First-principles data

trigonal ordered Sn₀.₁₂₅Ge₀.₇₅Si₀.₁₂₅ in P3m1, #156, +3% uniaxial strain along [0001], other dimensions held by PET-MAD-S 1.6 (machine-learned potential) => E_strain 8.512 meV atom⁻¹, uniaxial normal stress (compression negative) 3.650 GPa
Hf9W4S in P63/mmc, -2% biaxial strain in the (0001) plane by MACE-MPA-0 (machine-learned potential) => volume per atom 19.6 Å^3/atom
monoclinic ordered Ta₀.₄Nb₀.₆P in C2/m, #12 by SevenNet-l3i5 (machine-learned potential) => volume per atom 16.3 Å^3/atom
B2 TiZn in Pm3̄m, #221, started as CsCl type by r2SCAN => volume per atom 15.2 Å^3/atom
tetragonal Ba₃TaHf₂O₉ in P4/mmm, #123 by LAK (remark: doubtful) => density of states within about 0.4 eV of the Fermi energy 0.150 states/eV per atom
SrAl2HfO6 in Imm2, +3% biaxial strain in the (100) plane by PET-OMat-S (machine-learned potential) => volume per atom 11.1 Å^3/atom
monoclinic WMo₃S₅Se₃ in Pm, #6, +2% uniaxial strain along [010] by GFN1-xTB (tight binding) (remark: doubtful: it relaxed to a cell whose proportions differ from the given one's by over 8%) => E_strain 3.143 meV atom⁻¹, uniaxial normal stress (compression negative) 2.684 GPa
tetragonal TaTe₄ in P4/mcc, #124 by MACE-MPA-0 (machine-learned potential) => volume per atom 29.8 Å^3/atom [expt.: TaTe4 (P4cc): volume = 28.89 Å³/atom (diffraction)]
monoclinic Al₅InGa₂P₂As₆ in Pm, #6 by PBE+D4 (remark: doubtful: it includes the strain energy of another functional's geometry) => formation enthalpy -0.39 eV/atom
monoclinic LiCo₂GaO₄ in C2/m, #12, +1% biaxial strain in the (001) plane by PBE (remark: doubtful) => density of states within about 0.2 eV of the Fermi energy 0.077 states/eV per atom
RbCuMnS2 in I-4m2 by PBEsol => computed band gap 1.21 eV
trigonal SrMg₂Bi₂ in P3̄m1, #164 by PBEsol => bulk elastic modulus 36 GPa
zinc blende CdS in F4̄3m, #216 by GW (G0W0 from PBE) => computed band gap 2.17 eV [expt.: band gap = 2.4 eV (zincblende, 300 K, direct)]
tetragonal In₂AlSb₃ in I4̄m2, #119, +1% biaxial strain in the (001) plane by r2SCAN => E_strain 1.452 meV atom⁻¹, direction-averaged in-plane stress σip (positive for tension) 0.689 GPa
tetragonal perovskite SrZrO₃ by BLYP (remark: doubtful) => directionally averaged hole effective mass (harmonic mean) 2.401 m₀
hexagonal NbSi₂ by PBE => mass density 5.598 g/cm3, mean nearest-neighbour distance 2.589 Å, unit-cell edge length a 4.813 Å, lattice constant c 6.611 Å, average of the 10 shortest interatomic distances from the Nb site 2.717 Å [expt.: density = 5.66 g/cm³ (C40), a = 4.79, c = 6.59 Å]
trigonal TaW₂Mo₂C₅ in P3m1, #156, at 3 GPa by PBE => volume per atom 10.6 Å^3/atom
4H-ZnS, +3.6% biaxial strain in the (0001) plane, other dimensions held by PBE => E_strain 24.20 meV atom⁻¹, direction-averaged in-plane stress σip (positive for tension) 5.133 GPa
rhombohedral Mg₂TiGeO₆ in R3, #146, -0.8% uniaxial strain along [0001] by PBEsol => average lateral strain 0.156 %
In2Si2O7 in C2/m by B3LYP => computed band gap 4.74 eV
orthorhombic Rb₃PdCoO₄ in Cmcm, #63 by r2SCAN => total magnetic moment per atom 0.00 μB/atom
tetragonal BaIr₂Bi₂ in I4/mmm, #139 by PBEsol => mass density 12.24 g/cm3, mean nearest-neighbour distance 2.858 Å, unit-cell edge length a 4.294 Å, lattice constant c 13.83 Å, average of the 4 shortest interatomic distances from the Bi site 2.685 Å
monoclinic InGa₃Al₂N₆ in Cm, #8 by mBJ => conduction-band effective mass 0.27 m₀
cubic Ta₄GeC₃ in P4̄3m, #215, +1.5% uniaxial strain along [001] by r2SCAN => lowest zone-center optical phonon frequency (negative if imaginary) 97.48 1/cm
tetragonal Mn₆AuGaC₂ in P4/mmm, #123, -0.5% biaxial strain in the (100) plane by PW91 => electronic DOS g(EF) 0.612 states/eV per atom, spin polarisation in the vicinity of the Fermi level -45.23 %, largest on-site spin moment 3.023 Bohr magnetons
MoSSe, nanosheet by LDA (remark: doubtful) => directionally averaged hole effective mass (harmonic mean) 0.605 m₀
rhombohedral Zn₅Sb in R32, #155 by PBEsol => density of states within about 0.2 eV of the Fermi energy 0.261 states/eV per atom
Zn2GaSc3O8 in Cm by SevenNet-l3i5 (machine-learned potential) => formation enthalpy -2.59 eV/atom
rhombohedral GaS in R3̄m, #166, +1.2% biaxial strain in the (0001) plane by SevenNet-0+D3(BJ) (machine-learned potential) => volume per atom 22.1 Å^3/atom [expt.: unstrained GaS (P63/mmc): volume = 21.57 Å³/atom (diffraction)]
monoclinic HfWO₄ in P2₁/c, #14 by PBE => computed band gap 0.00 eV
monoclinic Sc₃Y₂Al₃N₈ in Cm, #8 by r2SCAN => conduction-band effective mass 0.49 m₀
rhombohedral IrVO₃ in R3c, #161 by SCAN (remark: not the ground state) => largest on-site spin moment 1.829 Bohr magnetons